Computed values

## ZrSi₂O₆ (space group C222, no. 21)
r²SCAN+rVV10 results
calculated bandgap energy: 5.4 eV

## fluorite-type LuH₂ (space group Fm3̄m, no. 225), neutral vacancy on the H sublattice (V_H), 24-atom cell, Lu-rich
PET-MAD-S 1.6 (machine-learned potential) results
formation enthalpy: 0.0 eV

## MoWTaS₆, neutral vacancy on the S sublattice (V_S) (next to 1 Ta and 2 W) in a sheet, 27-atom cell
PBEsol results
z_max − z_min of the atomic positions: 3.123 angstrom
average outward relaxation of the first-neighbor shell around the defect: 0.000 angstrom
maximum displacement of a host atom from its unrelaxed position: 0.070 angstrom

## Li₄ClF₃ (space group Pm3̄m, no. 221)
PBE results
volume per atom: 11 Å3/atom

## Au (111) surface, 21.2 Å film
PBEsol results
mean nearest-neighbour distance: 2.877 angstrom
slab thickness between the outermost nuclei: 18.84 angstrom
shortest nearest-neighbor distance: 2.874 angstrom

## ordered AlP₀.₅As₀.₅ (space group R3m, no. 160)
LDA results
hole effective mass m_h* harmonically averaged over directions: 0.291 m₀

## PtSnTeSSe₂, neutral Se antisite on the Pt site (Se_Pt) in a sheet, 36-atom cell
HSE06 results
remark: doubtful
EA: 4.3 eV

## LiH₂N (space group P4₂/ncm, no. 138), Mn at the Li position (Mn_Li), 6.25% Mn
PBE+D3(BJ) results
net μ_spin per cell: 4.076 Bohr magnetons
largest atomic spin magnetic moment: 3.500 Bohr magnetons

## Ge (110) surface, 8.0 Å film, hydrogen-capped
PBE results
EA: 3.6 eV

## Sc2O3 (space group P-3m1), (0001) surface, 11.1 Å film
r²SCAN results
ionisation energy: 7.3 eV

## ordered AgAl₀.₅Ga₀.₅Te₂ (space group I4̄, no. 82), neutral vacancy on the Al sublattice (V_Al), 32-atom cell, from the pure elements
PBE results
remark: doubtful
formation enthalpy: 2.6 eV

## CrOCl, free-standing 2D crystal
r²SCAN+rVV10 results
EA: 4.8 eV

## Ti₂Hf (110) surface (space group C2/m, no. 12), 8.6 Å film
PBE results
remark: doubtful: it includes the strain energy of another functional's geometry
specific surface energy: 1.9 J/m^2

## Nb2W3 (space group Fmmm), (010) surface, 4.5 Å film
PBEsol results
density of states within about 0.2 eV of the Fermi energy: 1.171 states/eV per atom

## marcasite-type NiAs₂ (100) surface, 4.7 Å film
PBE results
specific surface energy: 1.3 J/m^2

## β-SbO₂ (001) surface (space group C2/c, no. 15), 6.5 Å film
PBEsol results
specific surface energy: 1.2 J/m^2

## ordered In₀.₅Ga₀.₅Se (space group P6₃mc, no. 186), free-standing 2D crystal, 2 layers
r²SCAN+D4 results
remark: doubtful
EA: 4.6 eV

## Al₂AgNi (space group C2/m, no. 12)
PET-OMat-S (machine-learned potential) results
bulk modulus B_0: 107 GPa

## Ca2SnGe2 (space group P4/mbm), Sb substituting for Ge, 12.5% Sb
rev-vdW-DF2 results
density of states within about 0.4 eV of the Fermi energy: 0.382 states/eV per atom

## ordered Mg₀.₈Cd₀.₂O (space group Immm, no. 71)
PBE results
transverse acoustic velocity v_T in polycrystalline form: 4.443 km s⁻¹
Debye temperature Θ_D from the average sound velocity: 669.9 K

## TaNbAsP (space group Pmm2), Ti substituting for Nb (next to 6 P), 25% Ti
r²SCAN+rVV10 results
remark: doubtful
density of states within about 0.4 eV of the Fermi energy: 0.281 states/eV per atom

## B1 ScN
PBEsol results
bulk modulus B_0: 214 GPa
lab value: bulk modulus 221 GPa (powder, synchrotron XRD in a diamond anvil cell to 53.9 GPa)

## ordered ZnGe₀.₅Si₀.₅N₂ (space group Pc, no. 7)
PBE+D3(BJ) results
remark: doubtful: it includes the strain energy of another functional's geometry
formation energy per atom: -0.6 eV/atom

## rocksalt NaI, neutral I interstitial (Iᵢ), 32-atom cell
PBEsol results
maximum displacement of a host atom from its unrelaxed position: 1.443 angstrom